Computed values

crystal  space group  system  method  remark  result  lab value
V2MoAu  -  thin film exposing the (100) face, ≈9-Å-thick layer, indices in the ordered crystal's lattice basis  HISS  doubtful: the cells may be in different spin or electronic states, so their differences needn't come from the stated change  work function φ 3.88 eV  -
A15 Nb3Pt  Pm-3n  -  HSE  -  mean density of states in a window of roughly ±0.4 eV centred on E_F 0.866 states/eV per atom  -
Bi2Se2Te  R3m  -  HSE06+D3  -  calculated energy gap 0.83 eV  Bi2Se2Te (alloy, R-3m): band gap = 0.25 eV (ARPES at 10-80 K)
(100)-oriented MnAuAg surface  I4mm  film 8.3 angstroms in thickness  HSEsol  -  mean density of states in a window of roughly ±0.2 eV centred on E_F 0.333 states/eV per atom; spin polarisation in the vicinity of the Fermi level -24.81 %; largest local magnetic moment (spin contribution) 4.579 μB  -
YTi2Ga2  I4/mmm  -  SCAN+rVV10  -  net magnetization 0.44 Bohr magnetons per atom  -
Mo2CrRuN4  P-3m1  point defect C_N (next to 3 Mo and 3 Ru), site fraction 1/16  HSE  doubtful  substitutional energy -4.60 eV  -
Ba4PdSeI2  P2/m  point defect Se_I^× (site 1 of 2), simulation box of 32 atoms  GGA-PBEsol  -  mean density of states in a window of roughly ±0.4 eV centred on E_F 0.686 states/eV per atom  -
(101)-oriented scheelite-type zirconium germanate surface  -  film 4.4 angstroms in thickness  r²SCAN  -  γ_surf 1.23 J m⁻²  -
Mo3VS4Te4  Imm2  point defect v_S^× (next to 2 Mo and 1 V), simulation box of 24 atoms  rVV10  doubtful: it relaxed to a cell whose proportions differ from the given one's by over 8%  mean density of states in a window of roughly ±0.4 eV centred on E_F 0.310 states/eV per atom  -
LaIr2B2C  I4/mmm  (100) surface, 3.8 Å film  r²SCAN  -  γ_surf 2.15 J m⁻²  -
Ir2Co  I4/mmm  -  GGA-PBEsol  -  net magnetization 0.42 Bohr magnetons per atom  -
MgPbBr4  P2/m  nanosheet, 2 layers thick  MACE-MPA-0+D3(BJ) (machine-learned potential)  -  cleavage energy 0.17 J m⁻²  -